First-principles data

With r2SCAN+D3(BJ), we obtain for a two-dimensional structure of BiIr₂NbS₈ (space group Pmn2₁) (N = 2 layers) (remark: doubtful) an electron affinity (EA) of 5.7 eV.

With GFN1-xTB (tight binding), we obtain for a neutral H interstitial in GeSi5N8 (space group I-4) (56-atom cell) a computed gap between the highest occupied and lowest unoccupied levels of 0.000 eV.

With r2SCAN+rVV10, we obtain for the (010) ordered Hf₀.₄Zr₀.₂Ti₀.₄N surface (space group Imm2) (film 4.4 angstroms in thickness) a work function of 3.0 eV.

Calculations on a Sn_As center (site 5 of 6) in As₃Ga₂In (space group P3m1) (sublattice concentration 1/18) with PBE+D3(BJ) (remark: doubtful: the moment doesn't fit the electron count, so bands are partly filled on this k-mesh) yield a net magnetic moment of the simulation cell (spin only) of 0.691 μB and a highest spin moment of any atom of 0.076 μB.

Calculations on TiVGe2Si2 (space group F222) with PBE yield a density of states within about 0.4 eV of the Fermi energy of 0.409 states/eV per atom.

With PBE, we obtain for ordered GaP₀.₇₅As₀.₂₅ (space group R3̄m) a unit cell dimension a of 7.865 Å and a unit cell dimension c of 19.49 Å.

With PBE, we obtain for the (11-20) surface of SnSiGe2 (space group P3m1) (6.2 Å film, hydrogen-capped) a distance between the slab's top and bottom atomic planes, not counting H of 4.320 Å and a d_min (non-H atoms only) of 2.425 Å.

With PBEsol, we obtain for the (100) AlB₂Fe₂ surface (space group Cmmm) (film 7.2 angstroms in thickness) a mean distance to the closest neighbouring atom of 1.977 Å, a geometric slab thickness excluding atomic radii of 5.849 Å and a closest atom–atom distance of 1.756 Å.

Calculations on a neutral V_Nb center in CHf₂N₂Nb (space group P3m1) (relative to the pure elements, supercell of 24 atoms) with r²SCAN yield an E_f of 2.5 eV.

Calculations on the (10-10) surface of hexagonal InGaO3 (space group P63/mmc) (5.7 Å film) with HSE06@PBE yield an electron affinity (EA) of 4.5 eV.

As measured, Co2MnSi (Fm-3m) has a formation enthalpy of -169 kJ/mol (at 298 K, by direct synthesis calorimetry). Calculations on full-Heusler Co₂MnSi with PBEsol yield a heat of formation of -0.5 eV/atom.

Calculations on the (112̄0) Al₂GaNi₂ surface (space group P3m1) (film 8.0 angstroms in thickness) with PBEsol yield a mean distance to the closest neighbouring atom of 2.390 Å, a geometric slab thickness excluding atomic radii of 6.123 Å and a closest atom–atom distance of 2.353 Å.

Calculations on ordered SnS₁.₅Se₀.₅ (space group Pmc2₁) with PBE+D3(BJ) yield a cell volume per atom of 23 Å^3/atom.

Experiment gives GaN (P63mc) a volume of 11.52 Å³/atom (diffraction). With PBE, we obtain for cubic GaN a cell volume per atom of 12 Å^3/atom.

With PBEsol, we obtain for a neutral V_C center (next to 1 Si and 3 Ta) in C₂SiTa (space group P6₃mc) (supercell of 32 atoms) an average outward movement of the atoms coordinating the defect site of -0.137 Å and a maximum atomic displacement in the host lattice of 0.189 Å.

Calculations on ordered MoTa₀.₅Nb₀.₅O₄ (space group Cmm2) with PBEsol yield a density of states within about 0.4 eV of the Fermi energy of 0.408 states/eV per atom.

With PBEsol, we obtain for the (001) surface of rock-salt RbBr (space group Fm-3m) (13.6 Å film) an electron affinity (EA) of 1.6 eV.

With PBEsol, we obtain for ordered Ga₀.₇₅Al₀.₂₅P₀.₇₅As₀.₂₅ (space group Cm) a cell volume per atom of 21 Å^3/atom.

With rVV10, we obtain for Se₃TaTeW (space group P3m1) (remark: doubtful) a density of states within about 0.4 eV of the Fermi energy of 0.427 states/eV per atom.

Calculations on a neutral V_O center (site 5 of 5) in coesite (O₂Si) (supercell of 24 atoms) with r²SCAN yield an average outward movement of the atoms coordinating the defect site of -0.282 Å and a maximum atomic displacement in the host lattice of 0.414 Å.

Experiment gives the (110) surface of GaP (F-43m) a surface energy of 1.9 J/m² (zinc-blende, (110) face). With PET-OMAD-S (machine-learned potential), we obtain for the (110) surface of zinc-blende GaP (space group F-43m) (15.6 Å film) an E_surf of 0.9 J/m².

With PBE, we obtain for ordered Mg₀.₅Zn₀.₅O (space group R3̄m) a cell volume per atom of 10 Å^3/atom.

With r²SCAN, we obtain for the (112̄0) C₂GeMo surface (space group P3m1) (film 8.0 angstroms in thickness) a computed band gap Eg of 0.0 eV.

Calculations on a Si_Ir center in IrZr₂ (space group I4/mcm) (sublattice concentration 1/8) with LDA yield a density of states within about 0.4 eV of the Fermi energy of 1.167 states/eV per atom.